First-principles data

orthorhombic platinum monosilicide (No. 62) was studied in r2SCAN, where its E_f equals -0.7 eV/atom. Measurements on PtSi (Pnma) find a formation enthalpy of -120 kJ/mol (298.15 K).
Within LDA, orthorhombic Cd₂Hg₂ZnTe₅ (No. 44) is found to have a lowest ω_opt(Γ) (< 0 if imaginary) of 17.42 cm^-1.